Simulation summary

DFT (r2SCAN) gives a BaSbO$_2$Cl(100) slab (#63) (8.7 Å thick film) a calculated band-gap energy of 2.03 eV.
DFT (PBEsol) predicts that a neutral Ta-on-V antisite in ZrTaV2Ge2 (P4mm) (24-atom cell, from the pure elements) has a formation enthalpy of 0.37 eV.
hybrid DFT (HSE06) predicts that a Co$_3$Al(110) slab (#225) (5.9 Å thick film) (remark: doubtful: it includes the strain energy of another functional's geometry) has a specific surface energy of 1.87 J/m2.
DFT (PBEsol) predicts that a PdNiF$_6$(11$\bar{2}$0) slab (#148) (9.8 Å thick film) has a largest local spin magnetic moment μ$_{spin}$ of 1.562 μB.
hybrid DFT (HSE06) predicts that a SrZn$_2$F$_6$(11$\bar{2}$0) slab (#162) (8.0 Å thick film) has an ionisation energy of 9.34 eV.
DFT (PBEsol) gives LaRh$_3$B$_2$ (#191) a cell volume per atom of 13.3 Å³ per atom. Measurements on it find a volume of 13.63 Å³/atom (diffraction).
HISS gives a Mg$_2$CdO$_3$(010) slab (#9) (10.1 Å thick film) (remark: doubtful: it includes the strain energy of another functional's geometry) a specific surface energy of 1.20 J/m2.
hybrid DFT (HSE06) predicts that the (100) surface of HfCu2Si2 (I4/mmm) (7.4 Å film) has an average DOS within approximately ±0.2 eV of the Fermi level of 0.404 states/eV per atom.
DFT (PBEsol) predicts that a Hg-on-Ga substitution (HgGa) in D019 Fe$_3$Ga (#194) (substituted fraction x = 1/6) has an a of 5.142 Å, a c of 4.141 Å, a ⟨d$_{NN}$⟩ (dopant site, 12-fold coordination) of 2.632 Å and a volume change per atom of 2.695 %.
vdW-DF-C09 gives a free-standing 2D crystal of CaOCl (#12) (1-layer slab) (remark: doubtful) a m$_e$* of 0.83 m_e.
DFT-LDA predicts that Sn$_2$SiN$_4$ (#74) (remark: doubtful: it includes the strain energy of another functional's geometry) has an energy of mixing ΔE$_{mix}$ (reference states: Si$_3$N$_4$ and Sn$_3$N$_4$, both in space group Fd$\bar{3}$m) of 102.1 meV/atom.
hybrid DFT (HSE06) predicts that the (001) surface of MgB2C2 (Pnnm) (8.3 Å film) has a calculated band-gap energy of 2.14 eV.
MS-PBEl gives a neutral Zr-on-Ag antisite in ScZrIrAg (F-43m) (32-atom cell) an average DOS within approximately ±0.4 eV of the Fermi level of 0.758 states/eV per atom.
hybrid DFT (HSE06) gives I substituting for Te in Na5CuO2Te (P4/mmm) (1 in 4) a calculated largest gap near E$_F$ of 2.003 eV, a calculated highest occupied to lowest unoccupied eigenvalue gap of 0.000 eV, a total spin magnetic moment of the cell of 1 μB and a largest local spin magnetic moment μ$_{spin}$ of 0.031 μB.
DFT (r2SCAN) gives a neutral Co-site vacancy (VCo) (next to 2 Al, 8 Co and 2 Ni) in Co$_5$Ni$_2$Al$_5$ (#5) (36-atom simulation cell) an average DOS within approximately ±0.4 eV of the Fermi level of 0.689 states/eV per atom, a DOS spin polarization near E$_F$ of -51.25 %, a total spin magnetic moment of the cell of 21.37 μB and a largest local spin magnetic moment μ$_{spin}$ of 1.863 μB.
DFT (PBEsol) predicts that a neutral Au-on-Ag antisite defect (AuAg) (6-fold site) in Ag$_3$AuS$_2$ (#15) (supercell size: 24 atoms, reference: pure elements) has a formation enthalpy of 0.23 eV.
HSEsol predicts that a (0001) film of AuCu2Sn4 (about 9 Å thick (on the ordered crystal's own axes)) has a calculated band-gap energy of 0.00 eV.
r2SCAN+rVV10 gives the (11-20) surface of MoRu4Co (P-6m2) (6.7 Å film) a net magnetization of 0.61 μ_B/atom.
DFT (PBEsol) gives Ga$_2$Al$_2$BN$_5$ (#44) a B$_0$ of 218 GPa.
hybrid DFT (HSE06) gives Hf substituting for Cd in Cd2GeAs4 (Pnma) (1 in 8) a calculated largest gap near E$_F$ of 0.277 eV and a calculated highest occupied to lowest unoccupied eigenvalue gap of 0.000 eV.
DFT (PBEsol) gives a FeCo$_4$Ga$_5$(110) slab (#123) (8.0 Å thick film) an average DOS within approximately ±0.2 eV of the Fermi level of 0.693 states/eV per atom, a DOS spin polarization near E$_F$ of -12.19 % and a largest local spin magnetic moment μ$_{spin}$ of 2.313 μB.
DFT (r2SCAN) predicts that Mn2Hf2ZrS8 (C2) has a m$_e$* of 0.69 m_e.
DFT (r2SCAN) gives the (001) surface of GaAlCl4 (P21/c) (9.4 Å film) an electron affinity of 2.55 eV.
HISS predicts that a Mn$_6$FeCo$_5$(001) slab (#71) (5.9 Å thick film) has an average DOS within approximately ±0.2 eV of the Fermi level of 0.170 states/eV per atom, a DOS spin polarization near E$_F$ of 49.35 % and a largest local spin magnetic moment μ$_{spin}$ of 4.001 μB.